Compound  Space group  Case  Functional  Remark  Volume [Å^3/atom]  experiment
TiCrRu5Ir  Amm2  at a pressure of 16 GPa  DFT (PBEsol)  -  12.8  -
InGa4P3As2  R3m  ε_[11-20] = +1%, uniaxial  GFN1-xTB (tight binding)  -  23.5  -
Sb2Se3  C2/m  -  r2SCAN+D3(BJ)-ATM+SOC  -  27.3  Sb2Se3 (Pnma): volume = 26.92 Å³/atom (diffraction)
Cr3Ge  Pm-3m  -  SevenNet-0 (machine-learned potential)  -  12.2  -
alpha-cristobalite SiO2  P4_12_12  -  r2SCAN meta-GGA  -  14.4  volume = 14.35 Å³/atom (diffraction)
HfO2  Pbca  -  PET-OMat-S (machine-learned potential)  -  13.2  volume = 11.04 Å³/atom (diffraction)
MnAlSi  I4mm  -  WC  -  12.0  -
SrHfO3  Cmcm  (001)-plane biaxial strain: -2%  r2SCAN meta-GGA  -  13.4  -
PdSnS4  C2/m  -  PET-OMAD-S+D3(BJ) (machine-learned potential)  -  19.0  -
LuSc3S3O4  Amm2  -  r2SCAN meta-GGA  -  14.6  -
InAgCu2Sn8  I4/mmm  -  r2SCAN meta-GGA  -  25.1  -
Ti3Co2Ir3  P-62m  -  DFT (PBEsol)  -  13.4  -
ZrTiPd2Cu2In2  P-4m2  -  MACE-MPA-0 (machine-learned potential)  -  16.8  -
Ta2MoPt  Fm-3m  -  TM  -  16.5  -
CaCu2Sn2  C2/m  ε_[001] = -0.5%, uniaxial  BLYP  -  23.2  -
Sc3RuGa2Al3  P-62m  -  DFT (PBEsol)  -  17.3  -
FeCo2In3Ga  C2/m  -  DFT (PBEsol)  doubtful  15.7  -
TiN  P-62m  -  r2SCAN meta-GGA  -  10.5  TiN (Fm-3m): volume = 9.49 Å³/atom (diffraction)
Ca2NH  P-3m1  -  r2SCAN meta-GGA  -  16.2  Ca2NH (Fd-3m): volume = 16.28 Å³/atom (293 K, diffraction)
ZrNiGe half-Heusler  -  (001)-plane biaxial strain: +1.5%  HSE06 hybrid DFT  -  17.0  -
InB5P4As2  P3m1  -  optB88-vdW  -  14.9  -
WMo2  Fmmm  -  TM  -  15.7  -
PtSeO4  I-4  -  r2SCAN meta-GGA  -  13.5  -
CaMg2Au3  P4/mmm  -  HSE06 hybrid DFT  -  19.7  -